DFT results

vanadium (Im-3m), -0.5% biaxial strain in the (001) plane by DFT (PBE) → density of states within about 0.2 eV of the Fermi level 1.789 states/eV per atom, mean Fermi velocity 3.908 10⁵ m/s, Drude plasma energy (mean over directions) 8.099 eV, Drude plasma energy (in the basal plane) 8.117 eV, Drude plasma energy (along c) 8.063 eV, resistivity times mean free path, ρλ (mean over directions) 3.481 10⁻¹⁶ Ω m²; vs measured: unstrained V (Im-3m): plasma energy 4.92 eV (from infrared Drude fit, optical), plasma energy 5.29 eV (from infrared Drude fit, optical)
AlB2-type YB2 (P6/mmm), +1% uniaxial strain along [11-20] by DFT (r2SCAN) → lowest optical phonon at the zone centre (negative if imaginary) 351.1 cm⁻¹, electron-phonon coupling constant λ 0.417, electrons' mean free path at 300 K 9.518 nm
Al1 Ge1 Ti3 (Pm-3m) by DFT (PBE) → density of states within about 0.2 eV of the Fermi level 0.961 states/eV per atom, shear modulus (Hill average) 39.23 GPa, Young's modulus (Hill average) 102.8 GPa, elastic constant C11 254.4 GPa, elastic constant C12 8.56 GPa, elastic constant C44 13.61 GPa
nickeline (nickel arsenide) (P63/mmc), at 5 GPa by PET-MAD-S 1.6 (machine-learned potential) → lowest optical phonon at the zone centre (negative if imaginary) 128.2 cm⁻¹
cesium iodide (Fm-3m) by DFT (PBE) → calculated band gap 4.0 eV; vs measured: CsI (CsCl type, Pm-3m): band gap 6.1 eV
C2 Ni1 Y1 (Amm2) by optB88-vdW → calculated band gap 0.0 eV
B2 CoAl (Pm-3m) by DFT (PBEsol) (remark: doubtful) → mean Fermi velocity 3.257 10⁵ m/s
α-aluminum fluoride by DFT (PBEsol) (remark: without LO-TO splitting) → highest zone-center phonon frequency 694 cm-1
Pd (Fm-3m), at 2 GPa by DFT (PBEsol) → lattice constant a 3.862 Å, density 12.27 g/cm³, mean distance to the nearest neighbour 2.731 Å, shortest distance from Pd to its first shell of neighbours 2.731 Å, longest distance from Pd to its first shell of neighbours 2.731 Å, change in volume -0.950 %; vs measured: Pd (Fm-3m) at ambient pressure: a = 3.88 Å, density 12.02 g/cm³ (at STP)
Os1 Zr1 (Pm-3m) by DFT (r2SCAN) → volume 18 Å³/atom; vs measured: volume 17.37 Å³/atom (diffraction)
ordered Sc0.5Ga0.5N (P3m1), on the lattice of ScInN2 by DFT (PBEsol) → shear modulus (Hill average) 56.09 GPa, Young's modulus (Hill average) 136.4 GPa, elastic constant C11 159.1 GPa, elastic constant C12 41.45 GPa, elastic constant C13 44.74 GPa
diamond cubic Si (Fd-3m), at 8 GPa by DFT (PBEsol) → calculated band gap 0.3 eV; vs measured: Si (diamond cubic, Fd-3m) at ambient pressure: band gap 1.1 eV
hexagonal close-packed lutetium by DFT (PBEsol) → volume 27 Å³/atom; vs measured: volume 29.69 Å³/atom (diffraction)
ordered Sc0.5In0.5N (P4/mmm), +2.4% shear strain between [001] and [110] by DFT (PBEsol) → mean distance to the nearest neighbour 2.272 Å, shortest distance from In to its first shell of neighbours 2.272 Å, longest distance from In to its first shell of neighbours 2.300 Å
D0c Pt3Al by PET-OMAD-S (machine-learned potential) → shear modulus (Hill average) 86.75 GPa, Young's modulus (Hill average) 231.2 GPa, elastic constant C11 374.0 GPa, elastic constant C12 145.4 GPa, elastic constant C13 177.6 GPa, elastic constant C33 325.6 GPa
Ga1 Ti2 (P63/mmc), -4.5% biaxial strain in the (0001) plane by DFT (LDA) → density of states within about 0.2 eV of the Fermi level 0.890 states/eV per atom, energy relative to the unstrained cell 69.31 meV/atom, mean in-plane stress, positive in tension -17.88 GPa